With PBE0-1/3, we obtain for antifluorite disodium oxide a theoretical minimum vertical band gap of 4.970 eV. Calculations on half-Heusler HfPtGe (P = 10 GPa) with TASK yield a theoretical minimum vertical band gap of 2.518 eV. With DFT-r2SCAN, we obtain for CaGaH5 (space group P21) (+3% (001) biaxial strain, out-of-plane dimension fixed) a theoretical minimum vertical band gap of 3.568 eV. Calculations on Ca3Sn2PbSe6 (space group C2/m) with GW (G0W0 from r²SCAN) yield a theoretical minimum vertical band gap of 0.216 eV. With DFT-r2SCAN, we obtain for Ag2NaInI4 (space group P2/m) a theoretical minimum vertical band gap of 2.289 eV. Calculations on CsAg2RhF6 (space group R-3) (+1.6% strain applied along the [11-20] axis) with HSE12s+SOC yield a theoretical minimum vertical band gap of 4.575 eV. With HISS, we obtain for LuInSe2 (space group R3m) (+0.5% isotropic strain within the (0001) plane) a theoretical minimum vertical band gap of 2.420 eV, an E(ε) − E(0) of 0.354 meV/atom and an average in-plane normal stress (+ tensile, − compressive) of 0.408 GPa. Calculations on cadmium metastannate (space group R3c) with DFT-r2SCAN yield a theoretical minimum vertical band gap of 1.495 eV. Experimentally, CdSnO3 (Pnma) has an optical gap of 3.0 eV (at an unstated temperature).